Simulation summary

Crystal; Space group; Case; Theory; Result; experiment
SrAg₂Te₂; C2/c, No. 15; -; HISS; "computed smallest direct gap 2.127 eV; hole mass (harmonic mean over directions) 0.425 m_e"; -
Al₂B₂P₃Sb(112̄0) surface; R3m, No. 160; 9.1 Å film; PBEsol; computed smallest direct gap 0.618 eV; -
zircon-type LuVO₄(100) surface; -; 7.0 Å film; HISS+SOC; computed smallest direct gap 5.679 eV; bulk LuVO4 (I41/amd): band gap 3.76 eV (optical absorption)
PbCdSnS₃(112̄0) surface; P3m1, No. 156; 6.0 Å film; PBEsol; computed smallest direct gap 0.461 eV; -
PbZnSe₂; P6₃mc, No. 186; -; evGW0@PBEsol; computed smallest direct gap 1.874 eV; -
In₃GaP₃Sb(010) surface; Amm2, No. 38; 16.7 Å film; HISS; computed smallest direct gap 1.049 eV; -
GaGeSe; R3̄m, No. 166; sheet, 1 layer; SCAN+rVV10; computed smallest direct gap 0.851 eV; -
CuC₂NH₂Br; P1̄, No. 2; -; HISS; computed smallest direct gap 2.974 eV; -
Ba₂HfSe₄(100) surface; I4/mmm, No. 139; 12.8 Å film; HISS; computed smallest direct gap 1.962 eV; -
RbHS(100) surface; Cmcm, No. 63; 4.9 Å film; MS1; computed smallest direct gap 3.680 eV; -
InGaAs₂; P4̄m2, No. 115; -; mBEEF; computed smallest direct gap 0.249 eV; Ga0.5In0.5As (alloy, F-43m): band gap 0.72 eV (polycrystal, 300 K, direct, n = 5e16 to 2.5e18 cm-3, photoconductivity)
Pb₂SnSSe₂(100) surface; Imm2, No. 44; 8.5 Å film; r²SCAN; computed smallest direct gap 1.248 eV; -
BaInAlTe₄; P4/nbm, No. 125; -; HSE06; computed smallest direct gap 1.831 eV; -
CdZn₄S₂Se₃(100) surface; Imm2, No. 44; 3.9 Å film; HSE06; computed smallest direct gap 3.326 eV; -
TiHf₂S₆; P3̄1m, No. 162; sheet, 2 layers; LDA; computed smallest direct gap 0.996 eV; -
H₂P₂ZrO₆; P3̄, No. 147; sheet, 1 layer; HSE06+D3; "computed smallest direct gap 6.312 eV; hole mass (harmonic mean over directions) 1.669 m_e"; -